DFT results

Task: estimate the MACE-MPA-0 (machine-learned potential) result for face-centered cubic Ag.
Answer: longitudinal acoustic velocity (polycrystalline average) 3.437 km/s, transverse elastic wave velocity in the polycrystal 1.624 km/s and Debye temperature (elastic) 207.6 K
In experiments on it, the longitudinal speed of sound is 3.65 km/s (isotropic), the transverse speed of sound is 1.59 km/s (293 K, isotropic solid) and the Debye temperature is 215 K (fcc, 298 K).

Q: What does SOGGA give for MnSe [P63/mmc] (remark: not the ground state)?
A: The longitudinal acoustic velocity (polycrystalline average) is 3.757 km/s, the transverse elastic wave velocity in the polycrystal is 2.268 km/s and the Debye temperature (elastic) is 291.1 K.
Experimentally, MnSe (cubic, Fm-3m) has a Debye temperature of 360 K.

Task: estimate the PET-OMat-S (machine-learned potential) result for Be4FeGe [F-43m].
Answer: longitudinal acoustic velocity (polycrystalline average) 7.869 km/s, transverse elastic wave velocity in the polycrystal 4.933 km/s and Debye temperature (elastic) 778.9 K

Task: estimate the PET-OMat-S (machine-learned potential) result for Cu5O8 [F-43m].
Answer: longitudinal acoustic velocity (polycrystalline average) 5.401 km/s, transverse elastic wave velocity in the polycrystal 2.414 km/s and Debye temperature (elastic) 366.1 K

Task: estimate the PET-OMat-S (machine-learned potential) result for CrIr3 [Pm-3m].
Answer: longitudinal acoustic velocity (polycrystalline average) 5.569 km/s, transverse elastic wave velocity in the polycrystal 3.294 km/s and Debye temperature (elastic) 451.7 K

Q: What does DFT (PBEsol) give for GaB3NPAs2 [Cm]?
A: The longitudinal acoustic velocity (polycrystalline average) is 7.763 km/s, the transverse elastic wave velocity in the polycrystal is 4.715 km/s and the Debye temperature (elastic) is 667.2 K.

Task: estimate the r2SCAN meta-GGA result for TiNiCo2 [P4/mmm] (on the lattice of TiRhCo2) (remark: doubtful).
Answer: longitudinal acoustic velocity (polycrystalline average) 5.831 km/s, transverse elastic wave velocity in the polycrystal 3.317 km/s and Debye temperature (elastic) 477.8 K

Q: What does r2SCAN meta-GGA give for PuCo2 [Fd-3m] (remark: doubtful: the cell is unstable against strain in DFT)?
A: The longitudinal acoustic velocity (polycrystalline average) is 3.615 km/s, the transverse elastic wave velocity in the polycrystal is 1.550 km/s and the Debye temperature (elastic) is 213.3 K.

Task: estimate the DFT (PBEsol) result for SC16 GaAs.
Answer: longitudinal acoustic velocity (polycrystalline average) 4.692 km/s, transverse elastic wave velocity in the polycrystal 2.765 km/s and Debye temperature (elastic) 331.7 K
Experimentally, GaAs (F-43m) has a longitudinal speed of sound of 5150 m/s, a transverse speed of sound of 3.35 km/s (single crystal, 300 K, piezoelectrically active shear mode) and a Debye temperature of 344 K (0 K).

Task: estimate the PET-MAD-S 1.6 (machine-learned potential) result for gamma-CuCl.
Answer: longitudinal acoustic velocity (polycrystalline average) 4.151 km/s, transverse elastic wave velocity in the polycrystal 1.518 km/s and Debye temperature (elastic) 192.0 K
Measurements on it find a longitudinal speed of sound of 3.512 km/s (zincblende, Hill average from single-crystal stiffnesses, ultrasonic pulse), a transverse speed of sound of 1.456 km/s (zincblende, Hill average from single-crystal stiffnesses, ultrasonic pulse) and a Debye temperature of 240 K (sphalerite, 300 K).

Q: What does DFT (PBEsol) give for ZrFePd2 [I4/mmm]?
A: The longitudinal acoustic velocity (polycrystalline average) is 5.247 km/s, the transverse elastic wave velocity in the polycrystal is 2.687 km/s and the Debye temperature (elastic) is 362.1 K.

Task: estimate the MACE-MPA-0 (machine-learned potential) result for DyNi2Pb [Fm-3m].
Answer: longitudinal acoustic velocity (polycrystalline average) 3.266 km/s, transverse elastic wave velocity in the polycrystal 1.352 km/s and Debye temperature (elastic) 174.2 K

Task: estimate the DFT (PBEsol) result for rock-salt InN [Fm-3m].
Answer: longitudinal acoustic velocity (polycrystalline average) 6.138 km/s, transverse elastic wave velocity in the polycrystal 3.514 km/s and Debye temperature (elastic) 500.9 K
In the lab, InN (P63mc) shows a Debye temperature of 660 K (calorimetric, fit over narrow temperature range, heat capacity Debye fit).

Task: estimate the DFT (PBEsol) result for Mn2CoSi [F-43m] (remark: doubtful: the cell is unstable against strain in DFT).
Answer: longitudinal acoustic velocity (polycrystalline average) 7.143 km/s, transverse elastic wave velocity in the polycrystal 3.765 km/s and Debye temperature (elastic) 569.2 K

Task: estimate the DFT (PBEsol) result for Co6Cu3AlIn2 [C2/m].
Answer: longitudinal acoustic velocity (polycrystalline average) 5.251 km/s, transverse elastic wave velocity in the polycrystal 2.648 km/s and Debye temperature (elastic) 382.6 K

Task: estimate the SevenNet-0 (machine-learned potential) result for PbHfSe3 [Pm-3m].
Answer: longitudinal acoustic velocity (polycrystalline average) 3.643 km/s, transverse elastic wave velocity in the polycrystal 1.525 km/s and Debye temperature (elastic) 169.2 K

Q: What does PET-OMat-S (machine-learned potential) give for C15 HfFe2 [Fd-3m]?
A: The longitudinal acoustic velocity (polycrystalline average) is 4.192 km/s, the transverse elastic wave velocity in the polycrystal is 2.397 km/s and the Debye temperature (elastic) is 329.3 K.

Task: estimate the PET-MAD-S 1.6 (machine-learned potential) result for BaTiO3 [Pm-3m] (fixed BaTaO3 cell).
Answer: longitudinal acoustic velocity (polycrystalline average) 6.694 km/s, transverse elastic wave velocity in the polycrystal 4.058 km/s and Debye temperature (elastic) 558.7 K
Experimentally, unstrained BaTiO3 (P4mm) has a longitudinal speed of sound of 5.5 km/s and a transverse speed of sound of 3.16 km/s (ceramic, poled, 90° cut to poling axis).

Q: What does DFT (PBEsol) give for TaNbCo6 [Pmm2]?
A: The longitudinal acoustic velocity (polycrystalline average) is 5.771 km/s, the transverse elastic wave velocity in the polycrystal is 3.131 km/s and the Debye temperature (elastic) is 458.4 K.

Q: What does DFT (PBEsol) give for Al4PAs3 [Amm2]?
A: The longitudinal acoustic velocity (polycrystalline average) is 6.202 km/s, the transverse elastic wave velocity in the polycrystal is 3.476 km/s and the Debye temperature (elastic) is 409.3 K.

Task: estimate the PET-OMat-S (machine-learned potential) result for MnV [Pm-3m].
Answer: longitudinal acoustic velocity (polycrystalline average) 7.113 km/s, transverse elastic wave velocity in the polycrystal 3.942 km/s and Debye temperature (elastic) 573.5 K

Q: What does MACE-MPA-0 (machine-learned potential) give for MgNi2 [Fd-3m]?
A: The longitudinal acoustic velocity (polycrystalline average) is 5.792 km/s, the transverse elastic wave velocity in the polycrystal is 3.132 km/s and the Debye temperature (elastic) is 440.9 K.

Q: What does DFT (PBEsol) give for BaFePtP2 [F222]?
A: The longitudinal acoustic velocity (polycrystalline average) is 3.997 km/s, the transverse elastic wave velocity in the polycrystal is 2.216 km/s and the Debye temperature (elastic) is 275.5 K.

Q: What does DFT (PBEsol) give for Tl4CdHgS4 [P2/m]?
A: The longitudinal acoustic velocity (polycrystalline average) is 1.964 km/s, the transverse elastic wave velocity in the polycrystal is 1.013 km/s and the Debye temperature (elastic) is 113.2 K.

Task: estimate the DFT (PBEsol) result for Co2Pd2Ni [I4mm].
Answer: longitudinal acoustic velocity (polycrystalline average) 5.662 km/s, transverse elastic wave velocity in the polycrystal 2.928 km/s and Debye temperature (elastic) 424.2 K

Task: estimate the r2SCAN meta-GGA result for half-Heusler VCoGe.
Answer: longitudinal acoustic velocity (polycrystalline average) 6.639 km/s, transverse elastic wave velocity in the polycrystal 3.674 km/s and Debye temperature (elastic) 510.1 K

Q: What does MEAM (force field) give for face-centered cubic Pt?
A: The longitudinal acoustic velocity (polycrystalline average) is 4.185 km/s, the transverse elastic wave velocity in the polycrystal is 1.753 km/s and the Debye temperature (elastic) is 239.2 K.
Experimentally, it has a longitudinal speed of sound of 3.96 km/s (polycrystal, 293 K), a transverse speed of sound of 1.67 km/s (298 K) and a Debye temperature of 225 K.

Q: What does rVV10 give for CuFeBi [P4/nmm]?
A: The longitudinal acoustic velocity (polycrystalline average) is 3.319 km/s, the transverse elastic wave velocity in the polycrystal is 1.747 km/s and the Debye temperature (elastic) is 221.0 K.

Task: estimate the GFN1-xTB (tight binding) result for NbRh7 [Fm-3m].
Answer: longitudinal acoustic velocity (polycrystalline average) 5.550 km/s, transverse elastic wave velocity in the polycrystal 3.172 km/s and Debye temperature (elastic) 434.8 K

Q: What does PET-OMat-S (machine-learned potential) give for Nb6MnMg [Pm-3]?
A: The longitudinal acoustic velocity (polycrystalline average) is 5.263 km/s, the transverse elastic wave velocity in the polycrystal is 2.115 km/s and the Debye temperature (elastic) is 274.5 K.

Task: estimate the PET-OMat-S (machine-learned potential) result for IrRhZnGa [F-43m].
Answer: longitudinal acoustic velocity (polycrystalline average) 4.930 km/s, transverse elastic wave velocity in the polycrystal 2.598 km/s and Debye temperature (elastic) 359.3 K

Q: What does SevenNet-0 (machine-learned potential) give for HfFe2Ge [Fm-3m]?
A: The longitudinal acoustic velocity (polycrystalline average) is 4.391 km/s, the transverse elastic wave velocity in the polycrystal is 1.540 km/s and the Debye temperature (elastic) is 218.8 K.